PBE+U gives Cs2MnV4O13 [I4mm] a net magnetic moment of 0.1 μB per atom. DFT (r2SCAN) predicts that NbZr2TiO8 [C222] (remark: doubtful) has a net magnetic moment of 0.1 μB per atom. DFT (PBEsol) gives MnHgSSe [P3m1] (at 1 GPa) a net magnetic moment of 1.2 μB per atom. PBE+U gives Na10GdSn12 [I-43m] a net magnetic moment of 0.3 μB per atom. DFT (PBE) predicts that Co2PdPtCu4 [P4mm] (under 15 GPa) has a net magnetic moment of 0.5 μB per atom. BLYP gives α-chromic oxide a net magnetic moment of 0.0 μB per atom. DFT (PBE) gives ScNi2Cu4 [Pnma] a net magnetic moment of 0.0 μB per atom. DFT (PBE) predicts that IrV2NbO8 [C2/m] has a net magnetic moment of 0.2 μB per atom. DFT (PBE) predicts that Hf5Ni9As7 [Amm2] has a net magnetic moment of 0.0 μB per atom. r²SCAN+rVV10 gives CoPt2Ni2 [Imm2] a net magnetic moment of 0.8 μB per atom. hybrid DFT (HSE06) gives Cs2BiVO4 [C2] a net magnetic moment of 0.2 μB per atom. DFT (PBE) gives EuAgBi [P6_3/mmc] (biaxially strained by +3% in the (0001) plane) a net magnetic moment of 2.3 μB per atom. As measured, CoMnSb (Fm-3m) has a saturation moment per atom of 1.333 μB (magnetization). DFT (PBEsol) gives CoMnSb [I-4m2] (remark: not the ground state) a net magnetic moment of 0.0 μB per atom. DFT (PBE) predicts that CuMnSb [I-4m2] (biaxially strained by -1% in the (100) plane) has a net magnetic moment of 0.0 μB per atom. AM05 predicts that VNbC2 [P-6m2] (biaxially strained by -1.5% in the (0001) plane) has a net magnetic moment of 0.1 μB per atom. Measurements on unstrained Mn3SnN (perovskite, Pm-3m) find a saturation moment per atom of 0.396 μB (ferromagnetic, per Mn atom). DFT (PBE) gives Mn3SnN [R-3m] (+1.6% biaxial strain in the (0001) plane) a net magnetic moment of 0.0 μB per atom. In experiments on Ni (Fm-3m), the saturation moment per atom is 0.6 μB (bulk value). WC gives hcp nickel a net magnetic moment of 0.6 μB per atom. PBE+U gives Li2V3NbO8 [Cc] a net magnetic moment of 0.0 μB per atom. hybrid DFT (HSE06) gives LaFeAl2O6 [I-42m] (remark: not the ground state) a net magnetic moment of 0.5 μB per atom. DFT (r2SCAN) predicts that LiAlMn4Se8 [F-43m] (remark: not the ground state) has a net magnetic moment of 1.1 μB per atom. DFT (PBE) gives MnFePt [P3m1] (remark: not the ground state) a net magnetic moment of 2.3 μB per atom. DFT (PBE) predicts that Sr2RuNbO6 [P4/mmm] (ε = +2% along [110], all other strain components zero) has a net magnetic moment of 0.1 μB per atom. DFT (PBE) predicts that zinc manganese oxide [Imma] (biaxially strained by +1% in the (001) plane) has a net magnetic moment of 0.3 μB per atom. Experimentally, MnSi (P213) has a saturation moment per atom of 0.2 μB (B20, spontaneous moment per Mn; helimagnetic in zero field). DFT (PBE) predicts that B20 manganese silicide has a net magnetic moment of 0.5 μB per atom.